[LDA] hexagonal TiMo3S8 in P-6m2, no. 187, neutral molybdenum vacancy defect (site 2 of 2), calculated in a cell of 36 atoms: near-Fermi-level density of states (DOS, window half-width ≈ 0.4 eV) = 0.382 states/eV per atom
[revPBE] orthorhombic molybdenum tetraboride (MoB4) in Immm, no. 71, neutral molybdenum vacancy defect, calculated in a cell of 25 atoms: near-Fermi-level density of states (DOS, window half-width ≈ 0.4 eV) = 0.196 states/eV per atom
[LDA] CuPt-ordered In2SbAs in R3m, no. 160, (11-20) slab, film thickness 6.7 Å (remark: doubtful: it includes the strain energy of another functional's geometry): surface energy γ = 0.58 J/m2
[PBEsol] monoclinic NiP2SnSe6 in C2, no. 5: largest single-site spin moment (m_max) = 0.000 μB
[WC] GeBiScTe4, sheet (remark: doubtful): E_vac − E_VBM = 5.74 eV
[LDA] beta-TaNO in P21/c, (001) surface, 10.1 Å film: calculated Eg = 1.73 eV [expt.: bulk TaNO (P21/c): band gap 2.5 eV]
[RPBE] stishovite (SiO2) in P42/mnm, (100) surface, 10.5 Å film: calculated minimum direct energy gap = 4.370 eV [expt.: bulk SiO2 (P42/mnm): optical gap 8.75 eV (single crystal, 290 K, optical absorption threshold)]
[PBEsol] rhombohedral GaAl4As4Sb in R3m, no. 160, neutral gallium on the arsenic site (site 3 of 4), calculated in a cell of 40 atoms: mean outward NN displacement Δr around the defect = -0.005 Å, displacement d_max of the most displaced host atom = 0.080 Å
[PBEsol] TiAs in P63/mmc, (11-20) surface, 7.2 Å film: average nearest-neighbor distance = 2.469 Å, slab thickness d between the centres of the outermost atoms = 5.977 Å, smallest interatomic separation = 2.422 Å
[PBE+D4] rhombohedral GaAlAsBi in R3m, no. 160, (11-20) slab, film thickness 8.4 Å: conduction band minimum below the vacuum level = 3.86 eV
[LDA] GaTeCl in Pnnm: calculated Eg = 2.18 eV
[LDA] Ge2STe in Cm, (010) surface, 4.0 Å film: conduction band minimum below the vacuum level = 4.12 eV
[PBEsol] RhPb2 in I4/mcm: near-Fermi-level density of states (DOS, window half-width ≈ 0.2 eV) = 0.543 states/eV per atom
[PBEsol] Ta2NbC3 in C2/m, (100) surface, 20.0 Å film: surface energy γ = 1.76 J/m2
[LDA] rhombohedral PbSiAs2 in R3m, no. 160, 2D sheet, number of layers: 1 (remark: doubtful): E_vac − E_VBM = 4.08 eV
[PBE] trigonal Ga3P2As in P3m1, no. 156, (11-20) slab, film thickness 5.9 Å: surface energy γ = 0.70 J/m2